Simulation summary

[DFT (PBEsol)] HgBe3S2Se2 in P3m1: computed E_g = 1.36 eV
[DFT (PBEsol)] SnGeSb2Te5 in P1: computed E_g = 0.00 eV
[rSCAN] rock-salt sodium fluoride, P = 2 GPa: computed E_g = 7.41 eV [measured: NaF (Fm-3m) at ambient pressure: band gap = 11.5 eV]
[r2SCAN+rVV10] Rh₂CdSn in Fm3̄m, P = 7.5 GPa: computed E_g = 0.00 eV
[LAK] Ge₇Se₆Te in C2/m: computed E_g = 0.40 eV
[r2SCAN meta-GGA] Si11C in Pm, +0.5% biaxial strain in the (001) plane: computed E_g = 0.00 eV
[DFT (PBEsol)] Zn2SSe in P-4m2: computed E_g = 1.37 eV
[DFT (PBEsol)] Li2S3 in Cmc21: computed E_g = 1.43 eV
[GLLB-SC] WMoO₆ in Pm, +1.2% [010] uniaxial strain: computed E_g = 2.78 eV
[HSE06@PBE] alpha-magnesium sulphate, under biaxial strain of -1.5% in the (001) plane: computed E_g = 8.03 eV
[DFT (PBE)] HfMoN₂ in P3̄m1, under biaxial strain of +1.6% in the (101̄0) plane, other dimensions fixed: computed E_g = 0.00 eV
[HSE06@PBE] trigonal GST-225 (remark: doubtful: the k-points may have missed a band edge, or a crossing of bands): computed E_g = 0.45 eV [measured: optical gap = 0.5 eV (hexagonal)]
[DFT (PBE)] SnPbSi₆ in R3m, under biaxial strain of -1.5% in the (0001) plane: computed E_g = 0.00 eV
[DFT (PBE)] K₂PtBr₄ (potassium tetrabromoplatinate) in P4/mmm, under biaxial strain of +2.4% in the (001) plane, other dimensions fixed: computed E_g = 1.45 eV
[r2SCAN meta-GGA] B2 RuAl in Pm-3m, -2.4% biaxial strain in the (001) plane: computed E_g = 0.00 eV [measured: unstrained RuAl (Pm-3m): band gap = 0 eV (metallic, no gap)]
[DFT (PBEsol)] LaMnZn₂ in P4/mmm, magnetic moments reversed on every other (110) plane: computed E_g = 0.00 eV
[DFT (PBE)] Cd₃ZnS₂Se₂ in Pm: computed E_g = 0.62 eV
[DFT (PBEsol)] BaNiSe₂ in R3̄m, under biaxial strain of +2% in the (0001) plane, other dimensions fixed: computed E_g = 0.35 eV
[DFT-LDA] Al3CuS3Te2 in P-62m: computed E_g = 0.00 eV
[HSE06@PBE] Ta₂O₅ (tantalum(V) oxide) in Pmm2: computed E_g = 3.88 eV [measured: Ta2O5 (Amm2): band gap = 4.0 eV (powder, diffuse reflectance)]
[HSE06@PBE] Be4I5Br3 in P1, at 0.5 GPa: computed E_g = 5.19 eV
[MS2] alpha-manganese(II) telluride: computed E_g = 0.40 eV [measured: band gap = 1.27 eV]
[DFT (PBE)] BaPbPI in Pmm2 (remark: doubtful: the gap is so narrow that the bands may be crossed or inverted): computed E_g = 0.07 eV
[SCAN] Si₂CN₄ in Aea2, under biaxial strain of +2% in the (001) plane: computed E_g = 4.88 eV
[HSE06 hybrid DFT] SnGeTe2 in R-3m: computed E_g = 0.34 eV
[DFT-LDA] In₆GaAlN₈ in Pm, P = 12 GPa: computed E_g = 0.20 eV
[WC] SnZrWSe6 in P3m1, at 2 GPa: computed E_g = 0.00 eV
[HSE03] Li2SrTa2O7 in I4/mmm, -1.2% biaxial strain in the (001) plane: computed E_g = 3.42 eV [measured: unstrained Li2SrTa2O7 (I4/mmm): band gap = 3.9 eV (powder, diffuse reflectance)]
[PW91] B2 HfRu in Pm3̄m: computed E_g = 0.00 eV
[HSEsol] YInN₂ in P3m1: computed E_g = 1.50 eV
[PW91] ZrCuSi₂ in P4/nmm: computed E_g = 0.00 eV
[DFT-LDA] NaLiSi₂ in Imm2: computed E_g = 0.00 eV